Relaxed structures from a DFT study of Be on W's site in WO3 (P21/c)

They can include metastable forms and reference structures, such as a clean host or a free molecule. Learned potentials proposed many of the starting structures, and made any amorphous part.

A periodic cell (BeO48W15, charge -1, atomic moments summing to 0.8 μB), relaxed in r2SCAN with forces of up to 0.24 eV/Å left:
64
Lattice="0 -10.3897 0 10.5708 0 0.0118 5.0934 -5.1948 7.7434" pbc="T T T"
O 3.976 -1.6 0.041
O 9.338 -6.896 0.087
O 9.38 -1.388 0.144
O 6.553 -3.601 0.175
Be 1.768 -9.166 1.237
O 2.357 -10.58 1.619
O 7.79 -10.579 1.721
O 5.057 -10.235 1.715
W 6.549 -9.177 1.672
O 2.354 -5.467 1.713
O 7.579 -5.452 1.747
O 4.851 -5.036 1.715
O 10.286 -5.032 1.695
W 1.269 -4.007 1.662
O 10.738 -8.912 1.777
W 6.22 -3.912 1.907
O 2.766 -8.125 2.002
O 5.447 -7.609 2.085
W 8.999 -6.441 2.146
O 10.745 -2.383 2.075
W 3.683 -11.617 2.179
O 8.045 -8.022 2.17
W 3.818 -6.732 2.175
O 2.737 -2.822 2.156
W 9.122 -1.519 2.184
O 10.731 -7.682 2.258
O 8.074 -2.893 2.324
O 5.343 -2.373 2.266
O 9.31 -11.309 3.842
O 6.459 -9.391 3.812
O 6.477 -4.28 3.812
O 11.769 -4.201 3.811
O 3.711 -11.298 3.915
O 3.772 -6.409 3.911
O 9.202 -6.215 3.874
O 11.969 -9.472 4.099
O 7.622 -12.729 5.346
O 4.897 -13.206 5.507
W 6.455 -9.007 5.533
W 11.736 -3.82 5.533
W 6.494 -14.121 5.646
O 10.186 -13.238 5.568
O 12.854 -12.781 5.592
O 10.188 -8.053 5.609
O 7.583 -7.605 5.552
W 11.771 -9.023 5.729
O 4.898 -8.049 5.662
O 12.893 -7.58 5.849
O 5.379 -5.443 5.914
O 8.056 -5.043 5.897
W 9.137 -11.607 6.034
O 5.374 -10.64 6.013
O 7.979 -10.2 5.983
O 10.716 -5.445 6.034
O 13.305 -4.973 5.981
W 14.429 -11.633 6.114
W 9.178 -6.437 6.057
W 14.444 -6.388 6.094
O 10.658 -10.641 6.166
O 13.285 -10.24 6.268
O 6.627 -14.042 7.445
O 11.7 -14.044 7.686
O 8.972 -12.046 7.727
O 6.438 -8.858 7.681

A periodic cell (BeO120W39, charge -4), relaxed in r2SCAN with forces of up to 0.10 eV/Å left:
160
Lattice="5.0934 -10.3897 7.7434 -10.3788 -5.1948 -7.7494 5.4774 -10.3897 -7.7316" pbc="T T T"
Be -3.648 -14.449 -14.086
O -5.045 -15.346 -13.754
O -1.118 -16.498 -11.537
O -6.223 -11.466 -11.537
O -3.683 -14.716 -11.396
O -0.007 -18.409 -9.933
O -2.615 -17.967 -9.894
W 1.526 -14.203 -9.911
O -0.015 -13.234 -9.868
W -3.754 -14.221 -9.765
O -5.319 -13.242 -9.783
O -2.623 -12.776 -9.793
O -7.492 -10.196 -9.459
W -1.08 -21.986 -9.409
O -2.226 -20.565 -9.409
W -1.069 -16.796 -9.381
O 0.479 -15.833 -9.414
W -6.331 -11.615 -9.398
W -1.094 -11.61 -9.395
O -4.802 -10.62 -9.398
O -2.202 -10.17 -9.413
O -2.19 -15.386 -9.26
O -4.83 -15.839 -9.243
O 1.48 -19.169 -7.769
O 1.531 -13.972 -7.769
O -3.793 -8.746 -7.779
O -1.125 -22.4 -7.7
O -1.083 -17.262 -7.682
O -6.425 -11.968 -7.673
O -1.13 -11.976 -7.671
O 4.187 -11.971 -7.67
O -6.457 -6.786 -7.689
O -3.782 -13.981 -7.574
W 1.437 -19.588 -6.056
W 1.468 -9.184 -6.051
O 2.59 -20.993 -6.044
O -0.077 -20.609 -6.034
O -2.689 -15.837 -5.968
O 2.596 -15.776 -5.98
O -0.052 -15.422 -5.995
O 5.212 -15.384 -6.016
W 1.567 -14.142 -6.01
O -2.656 -10.551 -5.974
O 2.644 -10.589 -6.015
O -5.319 -10.194 -6.024
O -0.021 -10.21 -6.021
W -3.947 -8.973 -6.032
O -8.036 -5.324 -6.033
O -5.368 -5.007 -6.049
W -3.854 -14.439 -5.843
O 2.924 -23.633 -5.622
O 0.386 -23.259 -5.631
O -2.328 -18.382 -5.585
O 2.999 -13.145 -5.582
O 0.33 -12.803 -5.597
O 2.976 -8.019 -5.55
O -2.316 -7.948 -5.573
O -4.981 -7.562 -5.596
W -6.715 -6.385 -5.558
W -1.042 -22.276 -5.526
O 2.953 -18.403 -5.537
O 0.359 -18.038 -5.524
W -1.057 -16.864 -5.536
W 4.043 -16.937 -5.52
O -2.307 -13.192 -5.461
O -4.95 -12.779 -5.471
O 5.652 -12.788 -5.543
W -6.449 -11.776 -5.514
W -1.306 -11.695 -5.524
W 4.325 -11.521 -5.541
O -7.628 -7.974 -5.547
O 0.366 -7.606 -5.55
W -1.11 -6.523 -5.523
O 1.41 -19.826 -3.882
O 1.402 -14.593 -3.894
O 6.687 -14.595 -3.877
O -3.867 -9.385 -3.903
O 1.414 -9.405 -3.884
O -3.909 -4.221 -3.893
O 3.991 -21.858 -3.797
O -1.169 -16.6 -3.798
O 4.054 -16.582 -3.791
O -3.886 -14.599 -3.84
O -6.55 -11.325 -3.804
O -1.19 -11.336 -3.794
O 4.154 -11.306 -3.784
O -1.202 -6.186 -3.791
W 1.344 -19.396 -2.174
W 6.627 -19.408 -2.173
O -0.196 -18.431 -2.154
O -2.801 -17.982 -2.166
O 2.484 -17.977 -2.162
W 1.338 -14.198 -2.181
W 6.627 -14.192 -2.165
O -5.518 -13.178 -2.212
O -0.2 -13.22 -2.153
O 2.479 -12.788 -2.18
O -2.792 -12.728 -2.196
W -3.95 -8.997 -2.192
W 1.345 -8.999 -2.171
O -0.207 -8.029 -2.159
O -2.808 -7.585 -2.154
W 1.356 -3.816 -2.181
O -0.204 -2.854 -2.15
O -2.811 -2.41 -2.159
O 5.085 -18.417 -2.133
O 7.755 -17.975 -2.142
O 5.081 -13.213 -2.143
O 2.477 -7.584 -2.145
W -3.956 -14.116 -1.987
O -5.022 -15.847 -1.75
O 5.555 -21.016 -1.707
O 8.158 -20.587 -1.685
W -1.26 -16.784 -1.664
W 4.026 -16.798 -1.654
O 0.303 -15.829 -1.67
O 5.561 -15.814 -1.687
O -2.357 -15.381 -1.743
O 2.886 -15.382 -1.68
W -1.262 -11.586 -1.669
O -5.015 -10.605 -1.693
O 0.29 -10.618 -1.672
O -2.399 -10.167 -1.672
O 2.88 -10.189 -1.682
W -1.258 -6.408 -1.658
O 0.284 -5.435 -1.669
O -2.399 -4.998 -1.695
W 4.02 -11.604 -1.631
O -3.98 -14.061 -0.165
O 6.605 -19.187 -0.029
O 1.31 -13.98 -0.04
O 6.595 -13.987 -0.034
O -1.328 -12.003 0.041
O 1.288 -8.784 -0.043
O 1.305 -3.585 -0.042
O 3.975 -17.184 0.06
O 3.873 -12.042 0.068
O -1.344 -6.807 0.053
O 2.413 -15.768 1.724
O 7.701 -15.812 1.704
W 1.236 -14.376 1.679
W 6.673 -14.358 1.698
O 2.385 -10.559 1.736
O -0.291 -10.197 1.711
W 1.18 -9.182 1.682
O 2.419 -5.356 1.706
W 1.248 -3.976 1.68
O 5.033 -15.386 1.76
O 4.976 -10.213 1.765
O 2.723 -13.192 2.211
O 0.149 -12.806 2.167
O 5.398 -12.802 2.185
W -1.463 -11.9 2.206
W 3.902 -11.795 2.228
O 2.753 -7.949 2.192
O 0.126 -7.578 2.158
O 6.505 -14.6 3.85
O 1.197 -9.381 3.84
O 3.829 -11.414 3.947
W 3.846 -11.608 6.077

A periodic cell (BeO120W39, charge -2), relaxed in r2SCAN with forces of up to 0.25 eV/Å left:
160
Lattice="5.0934 -10.3897 7.7434 -10.3788 -5.1948 -7.7494 5.4774 -10.3897 -7.7316" pbc="T T T"
O -4.752 -14.209 -13.715
O -1.125 -16.478 -11.534
O -6.297 -11.288 -11.515
O -3.643 -14.805 -11.351
O -0.011 -18.388 -9.955
O -2.622 -17.978 -9.914
W 1.543 -14.196 -9.909
O -5.314 -13.198 -9.855
O 0.001 -13.217 -9.86
W -3.768 -14.219 -9.76
O -2.606 -12.793 -9.818
W -1.098 -21.995 -9.385
O -2.263 -20.578 -9.416
W -1.083 -16.789 -9.37
O 0.448 -15.812 -9.388
W -6.347 -11.61 -9.381
W -1.098 -11.629 -9.39
O -4.832 -10.601 -9.367
O -7.545 -10.212 -9.415
O -2.226 -10.196 -9.419
O -4.883 -15.812 -9.214
O -2.221 -15.405 -9.213
O 1.495 -19.149 -7.78
O -3.792 -8.734 -7.774
O -1.167 -22.375 -7.67
O -1.117 -17.328 -7.687
O 1.517 -13.987 -7.747
O -6.454 -12.008 -7.668
O -1.128 -11.996 -7.669
O -6.499 -6.794 -7.699
O -3.785 -13.954 -7.587
O 4.188 -11.903 -7.607
Be 1.902 -24.674 -6.432
O 2.611 -20.963 -6.06
W 1.458 -19.554 -6.071
O -0.124 -15.432 -6.12
O 0.064 -10.262 -6.079
O -5.364 -10.205 -6.075
W 1.471 -9.14 -6.066
O -8.029 -5.336 -6.06
O -5.374 -5.006 -6.061
O -0.052 -20.609 -6.034
O -2.686 -15.851 -6.007
O 2.583 -15.768 -5.957
O 5.193 -15.349 -6.021
W 1.286 -14.334 -6.034
O -2.654 -10.543 -5.999
O 2.802 -10.481 -6.011
W -4.015 -9.001 -6.045
W -3.859 -14.444 -5.863
O 2.901 -23.598 -5.685
O 0.366 -18.007 -5.568
O 0.354 -12.817 -5.578
O 5.657 -12.673 -5.61
O -4.999 -7.561 -5.604
O 0.311 -7.626 -5.602
O 0.151 -23.33 -5.473
W -1.231 -22.088 -5.494
O -2.342 -18.434 -5.502
O 2.955 -18.381 -5.518
W -1.202 -17.041 -5.541
W 4.033 -16.9 -5.516
O -2.291 -13.185 -5.462
O -4.96 -12.78 -5.485
W 4.028 -11.85 -5.487
W -6.469 -11.8 -5.511
W -1.314 -11.681 -5.546
O -7.641 -7.973 -5.508
O -2.363 -7.992 -5.511
O 2.873 -7.906 -5.488
W -1.213 -6.597 -5.522
W -6.718 -6.399 -5.546
O 2.97 -13.24 -5.412
O 1.392 -19.83 -3.896
O 1.323 -14.661 -3.901
O -3.897 -14.618 -3.895
O 6.627 -14.576 -3.89
O -3.924 -9.423 -3.928
O 1.385 -9.414 -3.907
O -3.921 -4.207 -3.892
O 3.993 -21.863 -3.83
O -1.154 -16.624 -3.84
O 4.075 -16.567 -3.791
O 4.117 -11.358 -3.792
O -6.545 -11.329 -3.811
O -1.149 -11.279 -3.835
O -1.201 -6.191 -3.812
O -2.758 -12.697 -2.373
W 1.35 -19.406 -2.189
W 6.618 -19.411 -2.189
O -0.189 -18.429 -2.155
O -2.791 -18.018 -2.211
O 2.492 -17.994 -2.19
O 7.774 -17.992 -2.168
W 1.316 -14.211 -2.196
W 6.62 -14.191 -2.175
O -5.479 -13.153 -2.163
O -0.2 -13.212 -2.163
O 2.476 -12.821 -2.214
W -3.977 -9.003 -2.221
W 1.347 -9.004 -2.198
O -2.808 -7.607 -2.197
O 2.486 -7.598 -2.179
W 1.342 -3.823 -2.175
O 5.096 -18.402 -2.124
W -3.893 -14.078 -2.051
O 5.075 -13.203 -2.114
O -0.202 -8.021 -2.147
O -0.202 -2.815 -2.096
O -2.789 -2.416 -2.126
O -2.358 -15.419 -1.856
O 5.531 -20.998 -1.704
O 8.137 -20.596 -1.689
W -1.257 -16.806 -1.672
O -5.035 -15.782 -1.712
O 2.863 -15.399 -1.687
W -1.269 -11.568 -1.703
O -5.052 -10.576 -1.668
O 0.275 -10.601 -1.669
O -2.428 -10.173 -1.701
O 2.844 -10.212 -1.695
O -2.432 -5.023 -1.699
W 4.012 -16.799 -1.641
O 0.287 -15.83 -1.643
O 5.536 -15.801 -1.647
W 4 -11.617 -1.608
W -1.277 -6.427 -1.647
O 0.239 -5.422 -1.645
O -3.681 -13.996 -0.268
O 6.644 -19.158 -0.036
O 1.322 -13.986 -0.037
O 6.572 -13.954 -0.012
O -1.364 -12.009 -0.003
O 1.305 -8.785 -0.038
O 1.317 -3.564 -0.033
O 3.911 -17.216 0.066
O 3.828 -12.061 0.085
O -1.381 -6.816 0.063
O 2.388 -15.791 1.738
O 7.631 -15.768 1.743
O 4.965 -15.399 1.678
W 1.219 -14.376 1.677
W 6.447 -14.351 1.697
O -0.288 -10.215 1.676
O 4.986 -10.23 1.736
W 1.153 -9.144 1.681
O 2.392 -5.351 1.713
W 1.249 -3.958 1.681
O 2.382 -10.561 1.773
O 0.139 -12.801 2.141
O 0.127 -7.575 2.136
O 2.727 -13.2 2.239
O 5.397 -12.79 2.18
W -1.449 -11.86 2.177
W 3.831 -11.752 2.242
O 2.735 -7.97 2.213
O 1.16 -9.386 3.828
O 6.411 -14.621 3.854
O 3.842 -11.405 3.963
W 3.87 -11.577 6.116

A periodic cell (BeO120W39, charge +2), relaxed in r2SCAN with forces of up to 0.11 eV/Å left:
160
Lattice="5.0934 -10.3897 7.7434 -10.3788 -5.1948 -7.7494 5.4774 -10.3897 -7.7316" pbc="T T T"
O -4.073 -15.792 -14.43
Be -3.466 -13.709 -13.02
O -3.666 -14.583 -11.705
O -0.996 -16.525 -11.57
O -6.248 -11.408 -11.58
W -3.718 -14.208 -9.963
O -2.553 -12.826 -9.964
O 0.045 -18.403 -9.945
O -2.564 -18.021 -9.937
W 1.549 -14.234 -9.942
O -5.237 -13.205 -9.915
O 0.039 -13.194 -9.914
O -2.228 -20.637 -9.483
O -4.838 -15.799 -9.468
O -7.523 -10.234 -9.483
W -1.054 -22.015 -9.394
W -1.058 -16.824 -9.398
O 0.453 -15.797 -9.397
O -2.235 -15.438 -9.442
W -6.347 -11.612 -9.415
W -1.026 -11.617 -9.392
O -4.837 -10.599 -9.4
O 0.469 -10.588 -9.363
O -2.242 -10.239 -9.421
O 1.526 -19.164 -7.781
O -3.74 -13.974 -7.844
O 1.518 -13.985 -7.774
O -3.738 -8.77 -7.752
O -1.169 -22.392 -7.681
O -1.14 -17.258 -7.702
O -1.098 -12.059 -7.695
O -6.447 -12.002 -7.705
O 4.101 -12.036 -7.676
O -6.437 -6.756 -7.638
O -8.564 -4.561 -6.558
O -0.072 -20.579 -6.068
W 1.444 -19.565 -6.075
O -2.693 -15.803 -6.068
O 2.588 -15.833 -6.072
O -0.135 -15.423 -6.11
O 5.244 -15.39 -6.06
W 1.396 -14.483 -6.093
W -3.834 -14.385 -6.144
O -2.619 -10.643 -6.102
O -5.304 -10.201 -6.052
O -0.017 -10.243 -6.055
W -3.746 -9.264 -6.066
W 1.436 -9.138 -6.066
O -5.452 -4.951 -6.067
O 2.628 -20.942 -6.005
O 2.654 -10.598 -6.041
O 5.234 -10.189 -6.046
O 0.412 -23.171 -5.608
O 0.354 -17.978 -5.559
O -2.301 -13.221 -5.574
O -4.906 -12.798 -5.64
O 5.571 -12.786 -5.611
O -7.691 -7.74 -5.627
O 0.355 -7.604 -5.587
W -1.099 -22.215 -5.546
O -2.336 -18.409 -5.534
O 2.978 -18.378 -5.525
W -1.197 -17.014 -5.517
W 4.146 -16.996 -5.522
O 0.396 -12.84 -5.535
W 3.952 -11.904 -5.523
W -6.424 -11.772 -5.538
W -1.115 -11.846 -5.523
O -2.3 -8.012 -5.535
O 2.986 -8.016 -5.543
W -6.27 -6.611 -5.521
W -1.185 -6.567 -5.539
O 3.024 -23.465 -5.385
O 2.919 -13.326 -5.43
O -4.854 -7.633 -5.436
O -3.93 -14.651 -4.001
O 1.362 -19.801 -3.892
O 1.334 -14.704 -3.918
O 6.685 -14.565 -3.927
O -3.834 -9.49 -3.913
O 1.393 -9.442 -3.922
O -3.906 -4.245 -3.918
O 4.18 -21.656 -3.781
O -1.232 -16.58 -3.812
O 4.084 -16.559 -3.821
O -6.403 -11.438 -3.813
O -1.219 -11.425 -3.823
O 4.051 -11.39 -3.842
O -1.202 -6.181 -3.832
W -3.916 -14.288 -2.31
W 1.377 -19.422 -2.183
W 6.643 -19.403 -2.217
O 5.126 -18.393 -2.166
O -2.77 -18.023 -2.181
O 2.523 -18.026 -2.196
O 7.837 -18.04 -2.208
W 1.35 -14.23 -2.228
W 6.646 -14.207 -2.206
O -0.167 -13.211 -2.17
O 5.12 -13.207 -2.166
O 2.52 -12.85 -2.234
W -3.917 -9.036 -2.214
W 1.366 -9.019 -2.216
O -0.157 -8.007 -2.178
O -2.746 -7.654 -2.198
O 2.538 -7.642 -2.224
W 1.346 -3.83 -2.209
O -0.171 -2.807 -2.151
O -2.757 -2.445 -2.2
O -0.176 -18.39 -2.088
O -2.78 -12.898 -2.119
O -5.4 -13.262 -2.033
O 8.145 -20.627 -1.699
W 4.034 -16.807 -1.661
O 0.22 -15.789 -1.655
O 5.543 -15.795 -1.683
O -2.486 -15.442 -1.664
O 2.837 -15.436 -1.695
W 4.032 -11.625 -1.671
O -5.025 -10.61 -1.66
O 0.245 -10.603 -1.667
O -2.44 -10.27 -1.684
O 2.844 -10.249 -1.709
W -1.245 -6.438 -1.655
O 0.258 -5.41 -1.679
O -2.43 -5.051 -1.705
W -1.251 -16.842 -1.636
O -5.025 -15.786 -1.605
W -1.242 -11.634 -1.63
O 1.369 -8.758 -0.064
O 1.335 -3.596 -0.054
O 6.634 -19.157 -0.031
O 3.951 -17.213 0.047
O 1.315 -13.978 -0.039
O 6.631 -14.01 -0.048
O 3.954 -12.027 0.034
O -1.306 -12.026 0.078
O -1.309 -6.841 0.051
O 5.022 -10.2 1.633
O -0.248 -10.14 1.636
W 1.287 -9.173 1.64
O 2.364 -15.796 1.716
O 7.687 -15.804 1.733
O 4.989 -15.391 1.676
W 6.548 -14.426 1.659
W 1.255 -14.335 1.672
O 2.435 -10.575 1.701
W 1.25 -3.949 1.665
O 2.492 -5.283 1.764
O 2.775 -13.194 2.176
O 0.212 -12.758 2.182
O 5.455 -12.793 2.151
W 3.956 -11.783 2.202
O 2.777 -7.951 2.198
O 0.197 -7.585 2.183
W -1.309 -11.717 2.25
O 6.453 -14.606 3.822
O 1.199 -9.435 3.815
O 3.924 -11.381 3.918
W 3.818 -11.633 6.084

A periodic cell (BeO120W39, charge -3, atomic moments summing to 0.8 μB), relaxed in r2SCAN with forces of up to 0.25 eV/Å left:
160
Lattice="5.0934 -10.3897 7.7434 -10.3788 -5.1948 -7.7494 5.4774 -10.3897 -7.7316" pbc="T T T"
O -4.986 -15.348 -13.748
O -1.114 -16.482 -11.539
O -6.215 -11.449 -11.543
O -3.674 -14.715 -11.397
O -0.002 -18.406 -9.942
O -2.605 -17.985 -9.92
W 1.52 -14.21 -9.926
O -0.012 -13.228 -9.909
W -3.752 -14.23 -9.764
O -5.309 -13.236 -9.793
O -2.613 -12.789 -9.788
O -7.51 -10.215 -9.456
W -1.08 -21.994 -9.405
O -2.243 -20.582 -9.405
W -1.077 -16.808 -9.372
O 0.461 -15.834 -9.409
W -6.333 -11.626 -9.392
W -1.095 -11.621 -9.391
O -4.816 -10.61 -9.386
O -2.213 -10.187 -9.411
O -4.838 -15.83 -9.228
O -2.204 -15.403 -9.249
O 1.489 -19.138 -7.781
O 1.46 -13.979 -7.796
O -3.782 -8.737 -7.77
O -1.136 -22.413 -7.699
O -1.109 -17.293 -7.679
O -6.437 -11.998 -7.673
O -1.109 -11.99 -7.669
O 4.182 -11.966 -7.658
O -6.482 -6.82 -7.68
O -3.774 -13.962 -7.563
Be 1.546 -24.694 -6.311
O 2.626 -20.937 -6.053
O -0.053 -20.605 -6.055
W 1.443 -19.556 -6.071
O -0.062 -15.433 -6.056
O 5.265 -15.443 -6.064
W 1.381 -14.292 -6.063
O -5.322 -10.232 -6.07
W 1.471 -9.16 -6.056
O -5.329 -5.048 -6.071
O -2.662 -15.819 -5.977
O 2.682 -15.634 -5.979
O 2.662 -10.577 -6.008
O -2.642 -10.543 -5.985
O -0.001 -10.212 -6.036
W -3.981 -9.013 -6.039
O -7.99 -5.272 -6.038
W -3.848 -14.422 -5.835
O 2.859 -23.603 -5.659
O 0.379 -23.264 -5.631
O 0.368 -12.786 -5.56
O -5.006 -7.6 -5.585
O 0.351 -7.607 -5.559
W -6.708 -6.367 -5.556
W -1.036 -22.259 -5.527
O -2.335 -18.39 -5.506
O 2.907 -18.309 -5.536
O 0.346 -18.021 -5.533
W -1.171 -16.983 -5.508
W 4.109 -16.931 -5.507
O -2.282 -13.182 -5.458
O 2.881 -13.075 -5.497
O 5.543 -12.861 -5.543
O -4.962 -12.793 -5.462
W -6.468 -11.792 -5.513
W -1.291 -11.678 -5.521
W 4.338 -11.468 -5.534
O -2.339 -7.968 -5.519
O 2.965 -7.994 -5.545
O -7.687 -7.937 -5.522
W -1.171 -6.575 -5.518
O 1.403 -19.825 -3.892
O 1.35 -14.646 -3.887
O 6.671 -14.631 -3.88
O -3.896 -9.428 -3.912
O 1.41 -9.412 -3.888
O -3.901 -4.247 -3.905
O 3.97 -21.862 -3.815
O -1.169 -16.588 -3.798
O 4.091 -16.552 -3.787
O -3.876 -14.6 -3.845
O -6.548 -11.314 -3.813
O -1.181 -11.31 -3.795
O 4.189 -11.253 -3.774
O -1.198 -6.166 -3.806
W 1.347 -19.402 -2.184
W 6.631 -19.418 -2.187
O -0.185 -18.421 -2.153
O -2.789 -18.005 -2.203
O 2.497 -17.991 -2.184
O 7.768 -17.993 -2.165
W 1.335 -14.203 -2.188
W 6.628 -14.203 -2.177
O -5.508 -13.17 -2.221
O -0.19 -13.209 -2.158
O 5.094 -13.206 -2.155
O 2.497 -12.812 -2.216
O -2.776 -12.738 -2.221
W -3.952 -9.005 -2.206
W 1.345 -9.006 -2.178
O -0.198 -8.018 -2.164
O -2.797 -7.603 -2.198
O 2.489 -7.6 -2.157
W 1.356 -3.827 -2.193
O -2.801 -2.432 -2.161
O 5.101 -18.408 -2.15
O -0.194 -2.846 -2.148
W -3.95 -14.114 -1.98
O 5.543 -21.01 -1.713
O 8.144 -20.606 -1.685
O -5.036 -15.83 -1.735
O -2.38 -15.404 -1.729
O 2.866 -15.406 -1.669
W -1.265 -11.59 -1.669
O -5.03 -10.596 -1.673
O 0.278 -10.606 -1.66
O -2.415 -10.18 -1.667
O 2.862 -10.209 -1.669
O -2.424 -5.02 -1.685
W -1.265 -16.793 -1.646
W 4.023 -16.807 -1.642
O 0.278 -15.819 -1.632
O 5.545 -15.801 -1.64
W 4.021 -11.612 -1.634
W -1.266 -6.415 -1.647
O 0.263 -5.425 -1.646
O -3.961 -14.016 -0.165
O 6.618 -19.18 -0.033
O 1.317 -13.96 -0.034
O 6.609 -13.962 -0.022
O -1.339 -12.017 0.036
O 1.288 -8.777 -0.031
O 1.324 -3.559 -0.043
O 3.95 -17.233 0.063
O 3.888 -12.068 0.064
O -1.362 -6.83 0.058
O 2.437 -15.768 1.707
O 7.72 -15.784 1.706
O 5.028 -15.408 1.689
W 1.242 -14.37 1.677
W 6.577 -14.422 1.682
O 2.417 -10.571 1.712
O -0.266 -10.246 1.7
W 1.199 -9.22 1.679
O 2.448 -5.338 1.696
W 1.267 -3.961 1.67
O 5.007 -10.235 1.753
O 2.726 -13.189 2.219
O 0.11 -12.848 2.177
O 5.421 -12.818 2.198
W -1.479 -11.895 2.193
W 3.922 -11.803 2.228
O 2.732 -7.96 2.209
O 0.112 -7.623 2.195
O 6.47 -14.637 3.842
O 1.203 -9.417 3.829
O 3.843 -11.41 3.939
W 3.848 -11.615 6.09

A periodic cell (BeO120W39, charge -1, atomic moments summing to 0.8 μB), relaxed in r2SCAN with forces of up to 0.11 eV/Å left:
160
Lattice="5.0934 -10.3897 7.7434 -10.3788 -5.1948 -7.7494 5.4774 -10.3897 -7.7316" pbc="T T T"
Be -3.18 -14.394 -13.258
O -3.737 -14.614 -11.715
O -0.904 -16.616 -11.533
O -6.4 -11.267 -11.528
O -2.583 -17.992 -9.97
W -3.764 -14.186 -10.008
O -5.282 -13.182 -9.96
O -2.588 -12.811 -9.975
O 0.019 -18.407 -9.872
W 1.554 -14.192 -9.936
O 0.019 -13.202 -9.905
O -2.23 -15.402 -9.5
O -2.224 -10.205 -9.494
W -1.06 -21.982 -9.388
O -2.228 -20.59 -9.444
W -1.058 -16.782 -9.42
O -4.834 -15.783 -9.446
O 0.467 -15.784 -9.383
W -6.357 -11.571 -9.434
W -1.057 -11.595 -9.435
O -4.826 -10.589 -9.433
O -7.528 -10.177 -9.406
O 1.56 -19.166 -7.795
O -3.76 -13.965 -7.827
O 1.542 -13.965 -7.782
O -3.721 -8.783 -7.822
O -1.099 -22.374 -7.679
O -1.187 -17.213 -7.715
O -6.42 -12.012 -7.727
O -1.146 -11.988 -7.724
O 4.172 -11.97 -7.663
O -6.481 -6.784 -7.701
O 0.903 -24.857 -6.899
O -0.092 -20.503 -6.076
W 1.454 -19.541 -6.082
O -2.7 -15.781 -6.053
O -0.137 -15.391 -6.15
O 5.204 -15.33 -6.052
W -3.844 -14.361 -6.116
W 1.341 -14.385 -6.083
O 2.852 -10.489 -6.064
O -5.32 -10.207 -6.11
O 0.102 -10.247 -6.053
W -3.903 -9.077 -6.095
W 1.501 -9.084 -6.071
O 2.592 -20.974 -6.017
O 2.576 -15.765 -6.013
O -2.586 -10.529 -6.006
O -7.889 -5.371 -5.843
O 5.682 -12.653 -5.652
O -4.874 -7.583 -5.674
O 0.367 -17.942 -5.614
W -1.198 -16.993 -5.55
O -2.31 -13.179 -5.577
O -4.921 -12.774 -5.604
O 0.367 -12.804 -5.613
W -6.458 -11.775 -5.562
W -1.217 -11.724 -5.559
O 0.38 -7.586 -5.632
W -1.19 -6.555 -5.55
O 3.009 -23.607 -5.489
W -1.081 -22.137 -5.483
O -2.327 -18.387 -5.53
O 2.973 -18.356 -5.542
W 4.112 -16.932 -5.537
W 4.009 -11.877 -5.537
O -7.574 -8.021 -5.53
O -2.288 -7.983 -5.545
O 2.994 -7.954 -5.543
W -6.567 -6.498 -5.538
O 0.399 -22.996 -5.357
O 2.97 -13.273 -5.416
O -3.925 -14.611 -3.965
O 1.37 -19.772 -3.93
O 1.312 -14.642 -3.919
O 6.655 -14.588 -3.923
O -6.483 -11.361 -3.852
O 4.109 -11.357 -3.852
O -3.911 -9.399 -3.939
O 1.432 -9.4 -3.922
O -3.887 -4.192 -3.917
O 4.109 -21.763 -3.832
O -1.185 -16.563 -3.845
O 4.097 -16.547 -3.821
O -1.178 -11.393 -3.831
O -1.166 -6.178 -3.834
W -3.943 -14.188 -2.254
W 1.353 -19.38 -2.215
W 6.643 -19.384 -2.209
O -0.182 -18.389 -2.151
O 5.111 -18.392 -2.162
O -2.781 -17.991 -2.229
O 2.51 -17.985 -2.215
O 7.798 -17.985 -2.186
W 1.342 -14.203 -2.216
W 6.638 -14.182 -2.21
O -5.475 -13.203 -2.166
O 5.098 -13.198 -2.184
O -2.79 -12.793 -2.216
O 2.498 -12.804 -2.242
W -3.931 -9.002 -2.227
W 1.36 -8.996 -2.21
O -0.184 -8.015 -2.181
O -2.775 -7.601 -2.22
O 2.495 -7.592 -2.185
W 1.351 -3.804 -2.217
O -0.186 -2.805 -2.158
O -2.77 -2.4 -2.167
O -0.19 -13.214 -2.147
O -2.418 -15.393 -1.769
O 5.559 -20.982 -1.684
O 8.162 -20.588 -1.701
W -1.265 -16.789 -1.669
W 4.034 -16.787 -1.673
O -5.011 -15.787 -1.698
O 0.262 -15.8 -1.659
O 5.554 -15.79 -1.676
O 2.866 -15.395 -1.722
W -1.25 -11.599 -1.677
W 4.032 -11.601 -1.684
O -5.008 -10.604 -1.7
O 0.271 -10.607 -1.694
O -2.41 -10.203 -1.736
O 2.863 -10.207 -1.715
W -1.248 -6.411 -1.675
O 0.27 -5.406 -1.681
O -2.409 -5.012 -1.729
O 6.66 -19.151 -0.051
O -3.768 -13.957 -0.092
O 1.357 -13.969 -0.063
O 6.593 -13.924 -0.072
O 1.32 -8.771 -0.067
O 1.33 -3.548 -0.057
O 3.943 -17.197 0.034
O -1.347 -11.991 0.036
O 3.947 -12.006 0.022
O -1.341 -6.799 0.036
O 7.668 -15.738 1.644
W 6.527 -14.382 1.633
O 5.008 -10.165 1.643
W 1.225 -9.178 1.646
O 2.44 -15.762 1.726
O -0.208 -15.396 1.662
O 4.997 -15.361 1.654
W 1.247 -14.338 1.653
O 2.412 -10.558 1.698
O -0.273 -10.17 1.663
O 2.412 -5.36 1.675
W 1.263 -3.941 1.654
O 0.194 -12.764 2.116
O 0.164 -7.554 2.14
O 2.796 -13.165 2.187
O 5.465 -12.737 2.167
W -1.408 -11.817 2.191
W 3.938 -11.758 2.209
O 2.769 -7.965 2.181
O 6.461 -14.605 3.819
O 1.202 -9.39 3.812
O 3.89 -11.357 3.925
W 3.853 -11.589 6.081
